DFT results

Task: estimate the vdW-DF2 result for trigonal ordered GaTe0.25S0.75 (P3m1) (ε_biax = -0.75% in the (0001) plane) (remark: without LO-TO splitting).
Answer: highest-frequency Γ mode without LO–TO splitting 303 cm^-1

Task: estimate the r2SCAN result for tetragonal CrRh4CuGa2 (P4/mmm) (at p = 10 GPa).
Answer: density of states N(E) averaged over approximately EF ± 0.4 eV 0.458 states/eV per atom, maximum phonon frequency at Γ (simulation cell) 298.9 cm^-1 and maximum atom-resolved spin moment 2.599 μ_B

Task: estimate the PBEsol+DMFT result for ilmenite NiTiO3 (R-3) (+4.5% [1-100] uniaxial strain, lateral dimensions fixed) (remark: not the ground state).
Answer: largest persistent d-electron local moment in the paramagnet 1.872 μ_B and maximum instantaneous local moment of a d shell 1.910 μ_B

Q: What does r²SCAN0 give for rhombohedral ordered AlP0.6As0.2Sb0.2 (R3m)?
A: The theoretical minimum direct band gap is 2.348 eV.

Task: estimate the r2SCAN result for tetragonal Si3C (P-4m2) (ε_biax = +0.8% in the (001) plane).
Answer: theoretical Eg 0.0 eV

Task: estimate the HLE17 result for Mg2AgGaSe4 (I-42m).
Answer: electron band mass 0.23 m0

Task: estimate the HSE06 result for orthorhombic TiNbFe (Imma).
Answer: ΔHf 0.4 eV atom⁻¹

Q: What does HSE06+D3(BJ) give for Mo2S2SeTe (Cm) (+1% biaxial strain in the (100) plane) (remark: without LO-TO splitting)?
A: The highest-frequency Γ mode without LO–TO splitting is 456 cm^-1.

Task: estimate the r2SCAN result for rhombohedral PdAl4Si (R-3m).
Answer: crystallographic density Dx 3.847 g/cm^3, average nearest-neighbour interatomic distance 2.516 Å, cell parameter a 4.222 Å, lattice constant c 20.34 Å and mean bond length between the Pd site and its 8 nearest neighbours 2.526 Å

Q: What does r²SCAN+D3(BJ) give for tetragonal ordered In0.2Al0.8Sb (I-4m2)?
A: The mean atomic volume is 30 Å3/atom.

Task: estimate the HSE06 result for YRu2AsSi (I4mm).
Answer: theoretical Eg 0.0 eV

Q: What does HSE06 give for tetragonal LiAg2SbS4 (I-4) (+1% uniaxial strain parallel to [110])?
A: The theoretical minimum direct band gap is 1.969 eV, the strain energy Es is 0.308 meV/atom and the σ (uniaxial, tension positive) is 0.427 GPa.

Task: estimate the r2SCAN result for ZnS (P3m1) (+2% biaxial strain in the (11-20) plane, other dimensions held) (remark: without LO-TO splitting).
Answer: highest-frequency Γ mode without LO–TO splitting 326 cm^-1
Experimentally, unstrained ZnS (F-43m) has a highest zone-centre phonon of 276.9 cm⁻¹ (inelastic neutron scattering at room temperature).

Task: estimate the r2SCAN result for Al2BAs3 (I-4m2) (+0.75% biaxial strain in the (001) plane).
Answer: εzz (z normal to the (001) plane) -0.543 %

Task: estimate the HSE06 result for Mg2CdBN3 (P63/mmc) (on the lattice of Mg2ZnBN3).
Answer: theoretical minimum direct band gap 0.482 eV

Task: estimate the r²SCAN+D3(BJ)-ATM result for rhombohedral CaPdAlGe (R3m).
Answer: mean atomic volume 20 Å3/atom

Task: estimate the r²SCAN+SOC result for orthorhombic ordered In1.5Al0.5NSb (Pmm2).
Answer: ΔHf 0.0 eV atom⁻¹

Task: estimate the PBEsol result for GeSi5 (Imm2) (+3% uniaxial strain along [001]).
Answer: strain energy Es 6.795 meV/atom and σ (uniaxial, tension positive) 3.643 GPa

Task: estimate the PBEsol result for orthorhombic Ca3MgO4 (Cmmm) (+1.6% [001] uniaxial strain, lateral dimensions fixed).
Answer: lowest ω_opt(Γ) (< 0 if imaginary) 118.0 cm^-1, average ε∞ 3.799 and long-wavelength index of refraction (isotropic average) 1.949

Q: What does HSE06 give for monoclinic SrCaPt2Ga (C2)?
A: The theoretical Eg is 0.0 eV.

Q: What does HSE06 give for rhombohedral Mg2Co3Ga (R-3m) (ε_biax = +1% in the (0001) plane) (remark: doubtful)?
A: The mean atomic volume is 15 Å3/atom.

Task: estimate the HSE06+D3 result for triclinic ordered HfS2Br1.5Cl0.5 (P1).
Answer: crystallographic density Dx 4.860 g/cm^3, average nearest-neighbour interatomic distance 2.388 Å, cell parameter a 6.613 Å, lattice constant b 6.768 Å, lattice constant c 7.284 Å and average bond length from Br to its 2 closest atoms 2.729 Å

Task: estimate the rVV10 result for SnBi2Se2Te2 (R3m).
Answer: crystallographic density Dx 6.894 g/cm^3, average nearest-neighbour interatomic distance 3.010 Å, cell parameter a 4.377 Å, lattice constant c 41.36 Å and mean first-shell distance at the Bi site 3.052 Å

Q: What does r2SCAN give for monoclinic Ta6C5 (C2/m) (ε_biax = +2% in the (001) plane)?
A: The mean atomic volume is 12 Å3/atom.

Task: estimate the PBEsol result for tetragonal BaAl3Si (I4mm) (in the BaGa3Si lattice).
Answer: phonon-induced electrical resistivity parallel to the basal plane at 300 K 13.38 μΩ·cm, c-axis electron-phonon resistivity at 300 K 49.02 μΩ·cm, EPC constant λ 0.294 and electronic mean free path at T = 300 K 11.67 nm

Q: What does rSCAN give for cubic ZrPtPdZn (F-43m)?
A: The ΔHf is -0.8 eV atom⁻¹.

Q: What does PBEsol give for orthorhombic Fr2CuAgO4 (Amm2)?
A: The mean atomic volume is 24 Å3/atom.

Q: What does LDA give for TaNi (P4/nmm)?
A: The lowest ω_opt(Γ) (< 0 if imaginary) is 140.0 cm^-1.

Task: estimate the PBEsol result for BaCaBiAsO6 (R3).
Answer: lowest ω_opt(Γ) (< 0 if imaginary) 118.4 cm^-1, average ε∞ 5.649, long-wavelength index of refraction (isotropic average) 2.377 and birefringence (ne − no) -0.116

Task: estimate the PBEsol result for trigonal ordered PbGe0.5Si4.5 (P3m1) (remark: without LO-TO splitting).
Answer: highest-frequency Γ mode without LO–TO splitting 462 cm^-1

Task: estimate the AM05 result for tetragonal BaAgGa3 (I-4m2) (in the BaMgGa3 lattice).
Answer: density of states N(E) averaged over approximately EF ± 0.2 eV 0.434 states/eV per atom

Q: What does r2SCAN give for rhombohedral TiRuO3 (R-3)?
A: The harmonic average of the effective mass of holes over crystal directions is 2.803 m0.